DFT results

At the BEEF-vdW level, ZrOsGe (#189) shows a density of states within about 0.2 eV of the Fermi level of 0.467 states/eV per atom. At the PBEsol level, Al$_2$SSe$_2$ (#44) shows a bulk modulus of 31 GPa. According to r2SCAN+rVV10, Rh$_4$Fe (#87) (remark: not the ground state) has a calculated band gap of 0.0 eV. According to rVV10, L12 TiPd$_3$ has a volume of 15 Å³/atom. Experimentally, TiPd3 (Pm-3m) has a volume of 13.94 Å³/atom (diffraction). At the r²SCAN level, L12 TaCo$_3$ (#221) shows a lattice constant a of 3.600 Å, a density of 12.73 g/cm³, a mean distance to the nearest neighbour of 2.546 Å and a mean distance from Co to its 12 nearest neighbours of 2.546 Å. Measurements on it find a = 3.61 Å (α cP4) and a density of 12.25 g/cm³ (α, Cu3Au type, X-ray density, metastable phase, X-ray diffraction). According to PBEsol, AuIrO2 (P63/mmc) has a mean electron mass of 0.60 m_e. At the PBEsol level, B$_3$As$_2$Bi (#156) (same cell size and shape as B$_3$As$_2$Sb) (remark: doubtful: the gap is so narrow that the bands may be crossed or inverted) shows a calculated smallest direct gap of 0.880 eV. According to PBEsol, Ta2NbSiC4 (P3m1) has a bulk modulus of 213 GPa.